Compound & Symmetry & Case & Method & Remark & Result & experiment \\
\hline
PrPd3Be2 & P6/mmm & - & DFT (r2SCAN) & - & shear modulus 65 GPa; Young's modulus 167 GPa & - \\
Co$_{2}$IrGe$_{3}$As$_{3}$ & Pc, no. 7 & - & DFT (r2SCAN) & - & volume 15.9 Å³ per atom & - \\
Rh$_{3}$SbTe$_{2}$ & P6$_{3}$/mmc, no. 194 & - & r²SCAN+rVV10 & - & density 8.86 g/cm³; energy above competing phases 216 meV/atom; cohesive energy 4.44 eV/atom; states at Fermi level 0.50 per eV per atom & - \\
K$_{2}$Ag$_{2}$PdTe$_{3}$ & P4/nmm, no. 129 & - & r²SCAN+rVV10 & - & formation energy -0.59 eV per atom & - \\
KTiW$_{3}$Si$_{8}$N$_{16}$ (0001) & P6$_{3}$/mmc, no. 194 & - & DFT (r2SCAN) & - & surface energy 0.28 J/m² & - \\
calcium pyroarsenate & C2, no. 5 & - & DFT (r2SCAN) & - & volume 14.4 Å³ per atom & - \\
Tc$_{2}$MnPd$_{3}$ & P$\bar{6}$2m, no. 189 & neutral Mn vacancy defect, Mn-rich & DFT (r2SCAN) & - & formation energy 2.13 eV & - \\
Pt$_{14}$CuGe (100) & P$\bar{1}$, no. 2 & - & DFT (r2SCAN) & - & surface energy 1.63 J/m² & - \\
Gd$_{4}$NiSi$_{3}$O$_{13}$ & P6$_{3}$, no. 173 & - & a learned potential, on slabs that it relaxed and DFT didn't & - & mean surface energy of the equilibrium shape, from slabs that a learned potential relaxed and DFT didn't 1.65 J/m²; share of the equilibrium shape on its main form of face, from slabs that a learned potential relaxed and DFT didn't 39 %; flatness of the equilibrium shape, from slabs that a learned potential relaxed and DFT didn't 1.33; elongation of the equilibrium shape, from slabs that a learned potential relaxed and DFT didn't 1; sphericity of the equilibrium shape, from slabs that a learned potential relaxed and DFT didn't 0.96 & - \\
Cu$_{16}$Al$_{16}$Si$_{4}$O$_{41}$ & P1, no. 1 & - & r²SCAN+U+rVV10 & the magnetic order is undecided & largest atomic moment 0.74 μB; magnetisation 0.03 T; size of the spin polarisation at Fermi level 100 %; lead of parallel spins over the best other order 0.0 meV per magnetic atom & - \\
Pd$_{3}$PtSb$_{4}$ & P6$_{3}$/mmc, no. 194 & - & DFT (r2SCAN) & - & shear modulus 33 GPa; Young's modulus 91 GPa & - \\
AlSi$_{2}$S (01$\bar{1}$2) & P$\bar{3}$m1, no. 164 & - & DFT (r2SCAN) & perhaps lowered by a distortion & surface energy 1.16 J/m² & - \\
Be$_{4}$ThN$_{4}$ & Cmmm, no. 65 & - & hybrid DFT (HSE06) & - & calculated least direct gap 2.49 eV; calculated band gap with spin-orbit coupling 2.34 eV & - \\
Rb2O2 & P-62m & - & hybrid DFT (HSE06) & - & calculated least direct gap 3.75 eV; calculated band gap with spin-orbit coupling 3.73 eV & - \\
Fe2MnSi & Fm-3m & - & DFT (r2SCAN) & - & largest atomic moment 2.76 μB; magnetisation 0.00 T; size of the spin polarisation at Fermi level 0.00 %; lead of parallel spins over the best other order -50 meV per magnetic atom & saturation moment per atom 0.65 μB (magnetization) \\
indium niobate & P2/c, no. 13 & neutral O vacancy defect & DFT (r2SCAN) & - & change of the net moment by a vacancy 0.00 μB & - \\